Simulation summary

r2SCAN run on MgCd2Se3 (#36) finished: formation energy = -1.0 eV per atom
r²SCAN+rVV10 run on Rb2Zr3Te6 (C2/m) finished: formation energy = -1.2 eV per atom
r2SCAN run on CrTa11N12 (C2) finished: formation energy = -1.3 eV per atom
r²SCAN+rVV10 run on Ga3O3(PO4) (#160) finished: formation energy = -2.3 eV per atom
r²SCAN+U run on lanthanum iron borate (LaFe3(BO3)4) (#155) finished: formation energy = -2.5 eV per atom
r²SCANh run on ScGa15Mo8O48 (Fmm2) finished: formation energy = -2.1 eV per atom
HSE06 run on calcium metaniobate (CaNb2O6) (#60) finished: formation energy = -3.0 eV per atom; vs experiment: formation enthalpy -3.068 eV/atom (powder, 298.15 K)
r2SCAN run on La2NiGa (P21/m) finished: formation energy = -0.5 eV per atom
r2SCAN run on Pd7Cu (#225) finished: formation energy = 0.0 eV per atom
r2SCAN run on BaPt3Si (#99) finished: formation energy = -0.9 eV per atom
r²SCAN+rVV10 run on Pd3S (#63) finished: formation energy = -0.3 eV per atom
r2SCAN run on Ca2MgAg3 (#194) finished: formation energy = -0.2 eV per atom